First-principles data

| crystal | space group | case | functional | remark | result | observed |
|---|---|---|---|---|---|---|
| W3Mn | Cmmm | - | SevenNet-l3i5 (machine-learned potential) | doubtful: it relaxed to a cell whose proportions differ from the given one's by over 8% | compression modulus 314 GPa | - |
| CrPt2Ni | P4/mmm | - | r2SCAN+rVV10 | - | computed energy band gap 0.00 eV | - |
| GaTaO4 | Cmmm | uniaxially strained by +3% along [100] | G0W0+BSE | - | binding energy of the lowest Q = 0 exciton 0.436 eV; n at 589 nm including e–h interaction 2.260 | - |
| Cs2PuBrCl5 | Cm | - | HSE06+SOC | - | maximum local spin moment 3.651 μ_B; largest absolute orbital contribution to an atom's magnetic moment 4.169 μ_B | - |
| SnGe2SiO8 | Cmmm | - | DFT-PBEsol | - | static dielectric constant κ 15.1 | - |
| CaLaCuGa | F-43m | - | PET-MAD-S 1.6 (machine-learned potential) | - | wavenumber of the lowest-lying optical phonon at the Brillouin zone centre (negative if imaginary) 37.87 cm-1 | - |
| BaPdTe | P-6m2 | - | PET-MAD-S 1.6 (machine-learned potential) | - | Hill-averaged shear modulus G_H 26.96 GPa; VRH-averaged elastic modulus E 70.06 GPa; elastic tensor component C11 110.8 GPa; elastic tensor component C12 55.69 GPa; elastic tensor component C13 30.79 GPa; elastic tensor component C33 81.21 GPa | - |
| AgGa4AlSe8 | P-42m | - | DFT-r2SCAN | - | mass density 4.950 g cm⁻³; average nearest-neighbor distance 2.414 Å; lattice parameter a 5.478 Å; c-axis lattice parameter 11.69 Å; average of the 4 shortest interatomic distances from the Ga site 2.435 Å | - |
| Au2P2Se3S | P1 | - | r2SCAN+D3(BJ) | - | wavenumber of the lowest-lying optical phonon at the Brillouin zone centre (negative if imaginary) 54.67 cm-1 | - |
| TlPF4 | C2 | - | DFT-r2SCAN | - | mass density 4.751 g cm⁻³; average nearest-neighbor distance 1.886 Å; lattice parameter a 8.281 Å; cell parameter along the b axis 4.805 Å; c-axis lattice parameter 6.052 Å; lattice angle β of the conventional cell 115.3 degrees | - |
| Rb2Na2Mg3ZnAs4 | Fmm2 | - | BLYP | doubtful | hole effective mass (harmonic mean over directions) 0.564 m_0 | - |
| LaAl2Si2 | P-3m1 | (0001)-plane biaxial strain: +1% | PBEsol+D3 | - | density of states within about 0.2 eV of the Fermi energy 0.380 states/eV per atom; total energy per atom referenced to zero strain 1.630 meV atom⁻¹; avg. in-plane stress (+ = tension) 1.231 GPa | - |
| Ta3As | Pm-3n | - | WC | - | mean atomic volume 16.7 Å³/atom | Ta3As (C2/c): volume 17.00 Å³/atom (diffraction) |
| HgZnSSe | P3m1 | (0001)-plane biaxial strain: +2% | DFT-PBEsol | - | mean atomic volume 24.3 Å³/atom | - |
| Cd2SnPbPBi3 | P1 | lattice parameters set to Cd2SnPbPSb3 values | DFT-r2SCAN | doubtful: the cells may differ in a second way, such as a distortion that only some of them made, so their differences needn't come from the stated change | wavenumber of the lowest-lying optical phonon at the Brillouin zone centre (negative if imaginary) 14.00 cm-1 | - |
| HfRuIrAl | F-43m | - | DFT-r2SCAN | - | wavenumber of the lowest-lying optical phonon at the Brillouin zone centre (negative if imaginary) 175.4 cm-1 | - |